Simulation summary

According to TM, RuPt9Pd2 in P4/mmm has an electronic DOS in a window of about ±0.4 eV centered on the Fermi energy of 1.445 states/eV per atom. According to PET-OMAD-S (machine-learned potential), BaMgPt2Al in I-4m2 has a bulk modulus of 81 GPa. At the rev-vdW-DF2 level, As5Te7I in P1 shows a calculated largest energy gap near the Fermi level of 0.286 eV and a calculated electronic gap between occupied and empty levels of 0.286 eV. According to MACE-MPA-0 (machine-learned potential), a neutral Cu monovacancy (VCu) in Co2Ni3Cu in P-3m1 (36-atom cell, chemical potentials of the pure elements) has a formation energy of 1.47 eV. According to TM, the (001) surface of ZnO2 in Pa-3 (7.3 Å film) has an electron affinity (EA) of 3.08 eV. At the PBEsol level, Y8Al in I4/mmm shows an atomic volume of 28.9 Å³ per atom. When SiTe (amorphous) is measured, the optical gap is 1.24 eV (mobility edge to mobility edge transition, pump-probe reflectivity). According to M06-SX, SiTe in C2 has a calculated bandgap energy of 0.81 eV. At the r²SCAN level, a substitutional Cd impurity at the In site (CdIn) (site 2 of 7) in In7P6As in R3m (substituted fraction x = 1/21) shows an a-axis length of 4.191 Å, a cell length c of 72.07 Å, a mean distance between the dopant and its 4 nearest neighbours of 2.565 Å and a lattice volume change on a per-atom basis of -0.108 %. At the HSE06 level, a neutral O monovacancy (VO) (site 1 of 3) in Sr2CaNbO6 in P21/c (simulation box of 40 atoms) shows an electronic DOS in a window of about ±0.4 eV centered on the Fermi energy of 0.563 states/eV per atom. According to HISS, a substitutional Ti impurity at the Cr site (TiCr) in a sheet of CrI3 (substituted fraction x = 1/8) has an IP of 6.79 eV. At the rev-vdW-DF2 level, HfW4O12 in I4/mmm shows an electronic DOS in a window of about ±0.4 eV centered on the Fermi energy of 0.290 states/eV per atom. At the PBEsol level, RhPd3 in Pm-3m shows an electronic DOS in a window of about ±0.4 eV centered on the Fermi energy of 1.651 states/eV per atom. At the PBEsol level, a neutral P monovacancy (VP) in LaIr2GeP in P4/nmm (simulation box of 30 atoms) shows an electronic DOS in a window of about ±0.4 eV centered on the Fermi energy of 0.521 states/eV per atom. At the r2SCAN+rVV10 level, La2ScInO6 in P21/c shows a calculated largest energy gap near the Fermi level of 4.297 eV and a calculated electronic gap between occupied and empty levels of 4.297 eV. At the GW (G0W0 from r2SCAN) level, the (11-20) surface of KZnSb in P-6m2 (4.5 Å thick film) shows a calculated bandgap energy of 2.70 eV. At the MVS level, a neutral C vacancy (site 1 of 2) in ZrTi5C6 in C2/m (36-atom cell) shows an electronic DOS in a window of about ±0.4 eV centered on the Fermi energy of 0.183 states/eV per atom. According to MACE-MPA-0 (machine-learned potential), a substitutional Pb impurity at the Si site (PbSi) (next to 3 Ge and 1 Sn) in Sn5Ge4Si3 in P3m1 (substituted fraction x = 1/9) has a ΔE_sub of 0.20 eV. According to HSE06, Cr substituting for Fe in ScFeGe in P4/nmm (1 in 8) has an electronic DOS in a window of about ±0.4 eV centered on the Fermi energy of 0.349 states/eV per atom, a spin polarization ratio near the Fermi energy of -12.54 %, a total spin moment per cell of 23.1 μB and a largest local magnetic moment (spin contribution) of 3.034 μB. Experiment gives InSe (layered, R3m) an electron affinity of 4.45 eV (few layers). According to rev-vdW-DF2, a sheet of beta-InSe in P63/mmc (2 layers) has an electron affinity (EA) of 4.91 eV. According to PBEsol, the (110) surface of Bi3Sb2Te2 in C2/m (8.5 Å thick film) has an E_surf of 0.35 J/m². At the MACE-MPA-0 (machine-learned potential) level, a neutral W-on-Ta antisite defect (WTa) in Ta3W in R-3m (supercell of 32 atoms, under tungsten-rich conditions) shows a formation energy of -0.24 eV. At the r2SCAN+D3(BJ) level, Pd5Zn6 in C2/m shows an electronic DOS in a window of about ±0.4 eV centered on the Fermi energy of 0.292 states/eV per atom. According to LDA, ZrAl17B36 in R-3m has an electronic DOS in a window of about ±0.4 eV centered on the Fermi energy of 0.116 states/eV per atom. At the LDA level, the (001) surface of CoPt2 in Cmcm (7.6 Å thick film) shows a vacuum work function of 5.40 eV. At the r²SCAN level, a neutral F monovacancy (VF) (2-fold site) in BaAg2IrF8 in P2/m (simulation box of 36 atoms) shows a spin polarization ratio near the Fermi energy of -54.91 %, a total spin moment per cell of 2 μB and a largest local magnetic moment (spin contribution) of 0.553 μB. According to HSE06, the (100) surface of SrRh2Zn2 in I4/mmm (8.5 Å film) has a calculated bandgap energy of 0.00 eV. At the HSE06 level, the (10-11) surface of CdPbO3 in R-3 (9.3 Å film) shows an average nearest-neighbour interatomic distance of 2.104 Å, a slab thickness d between the centres of the outermost atoms of 8.790 Å and a shortest nearest-neighbor distance of 2.025 Å. According to r²SCAN, a neutral Au monovacancy (VAu) (6-fold site) in La3Au8In3 in C2/m (simulation box of 28 atoms) has a mean radial displacement of the defect's first coordination shell (positive outward) of -0.277 Å and a maximum host-atom displacement of 0.868 Å. At the PBEsol level, the (010) surface of Cd2ZnSeTe2 in Cmc21 (3.8 Å film) shows an E_surf of 0.24 J/m². At the SOGGA level, YRhCd4 in F-43m (remark: doubtful: the gap is so narrow that the bands may be crossed or inverted) shows a calculated bandgap energy of 0.09 eV. According to PBEsol, Rb2ZrBr6 in I4/m has a calculated largest energy gap near the Fermi level of 2.715 eV and a calculated electronic gap between occupied and empty levels of 2.715 eV. At the HSE06 level, the (101) surface of Hf3Ru2Ir in P4/mmm (9.2 Å thick film) shows a calculated bandgap energy of 0.00 eV.